According to r²SCANh, AgTe₂Y (P4̄2₁m) (remark: without LO-TO splitting) has an ω_max(Γ) of 159 1/cm.
According to r²SCAN+U, CaCuO₃Sr (Imm2) (remark: without LO-TO splitting) has an ω_max(Γ) of 591 1/cm.
In experiments on Lu2O3 (Ia-3), the highest zone-centre phonon is 612 cm⁻¹ (Raman). According to r²SCANh, cubic Lu₂O₃ (remark: without LO-TO splitting) has an ω_max(Γ) of 621 1/cm.
According to DFT-r2SCAN, Ga₄GeSb₂Se (I4̄2m) (remark: without LO-TO splitting) has an ω_max(Γ) of 265 1/cm.
At the HSEsol level, Br₂Pb₂Te (P3̄m1) (remark: without LO-TO splitting) shows an ω_max(Γ) of 131 1/cm.
At the r²SCAN+U level, RbNa2CrO4 (I-42m) (remark: without LO-TO splitting) shows an ω_max(Γ) of 825 1/cm.
At the r²SCANh level, B₆CaHfO₁₈Sr₆ (R3̄) (remark: without LO-TO splitting) shows an ω_max(Γ) of 1367 1/cm.
When Fe2O4Si (Pnma) is measured, the highest zone-centre phonon is 947 cm⁻¹ (293 K, polarized Raman spectroscopy). At the r²SCAN+U level, γ-Fe₂O₄Si (Fd3̄m) (remark: without LO-TO splitting) shows an ω_max(Γ) of 836 1/cm.
At the r²SCANh level, Ag₂O₄SiZn (Pc) (remark: without LO-TO splitting) shows an ω_max(Γ) of 944 1/cm.
At the DFT-r2SCAN level, Al₂CaO₄ (Fd3̄m) (remark: without LO-TO splitting) shows an ω_max(Γ) of 782 1/cm.
At the PBE0 level, HfMgNa₂O₁₂P₂S (Cc) (remark: without LO-TO splitting) shows an ω_max(Γ) of 1316 1/cm.
According to r²SCAN+rVV10, AlGaSb₂ (P4̄m2) (remark: without LO-TO splitting) has an ω_max(Γ) of 333 1/cm.
At the DFT-r2SCAN level, Al₂HgS₄ (I4̄) (remark: without LO-TO splitting) shows an ω_max(Γ) of 455 1/cm.
According to DFT-r2SCAN, X2-O₅Sc₂Si (C2/c) (remark: without LO-TO splitting) has an ω_max(Γ) of 1015 1/cm.
According to r²SCAN+rVV10, CdMg₃Te₄ (P4̄3m) (remark: without LO-TO splitting) has an ω_max(Γ) of 273 1/cm.
At the r²SCANh level, Li₇NbO₆ (R3) (remark: without LO-TO splitting) shows an ω_max(Γ) of 752 1/cm.
According to DFT-r2SCAN, Ba₅Bi₂O₂ (Ima2) (remark: without LO-TO splitting) has an ω_max(Γ) of 333 1/cm.
According to HSEsol, GaGe₂LiSe₆ (Cc) (remark: without LO-TO splitting) has an ω_max(Γ) of 334 1/cm.
At the r²SCAN+rVV10 level, CrTaO4 (I41md) (remark: without LO-TO splitting) shows an ω_max(Γ) of 862 1/cm.
According to B3LYP, chalcopyrite AlCuTe₂ (remark: without LO-TO splitting) has an ω_max(Γ) of 311 1/cm.
According to r²SCAN+U, Li₄O₁₂V₇ (P2₁) (remark: without LO-TO splitting) has an ω_max(Γ) of 680 1/cm.
At the r²SCAN0 level, Ga₄O₉Sr₃ (Cmm2) (remark: without LO-TO splitting) shows an ω_max(Γ) of 800 1/cm.
According to DFT-r2SCAN, AlGaN₂ (P3m1) (remark: without LO-TO splitting) has an ω_max(Γ) of 720 1/cm.
According to r²SCAN+U, GdCuO3 (R-3c) (remark: without LO-TO splitting) has an ω_max(Γ) of 618 1/cm.
According to DFT-r2SCAN, low-temperature La₂O₆W (remark: without LO-TO splitting) has an ω_max(Γ) of 872 1/cm.
According to DFT-r2SCAN, As₄GeSiZn₂ (I4̄) (remark: without LO-TO splitting) has an ω_max(Γ) of 384 1/cm.
According to DFT-r2SCAN, CdMgP₄Si₂ (I4̄) (remark: without LO-TO splitting) has an ω_max(Γ) of 480 1/cm.
According to r²SCANh, wurtsalt N₂ZnZr (remark: without LO-TO splitting) has an ω_max(Γ) of 699 1/cm.
At the r²SCAN+rVV10 level, Lu₆O₁₂W (R3̄) (remark: without LO-TO splitting) shows an ω_max(Γ) of 808 1/cm.
At the DFT-r2SCAN level, C₂CdK₂O₆ (R3̄m) (remark: without LO-TO splitting) shows an ω_max(Γ) of 1414 1/cm.
According to r²SCAN0, Ca2GeO4 (Cmc21) (remark: without LO-TO splitting) has an ω_max(Γ) of 766 1/cm.
At the r²SCANh level, MgO₅Zn₄ (P3m1) (remark: without LO-TO splitting) shows an ω_max(Γ) of 660 1/cm.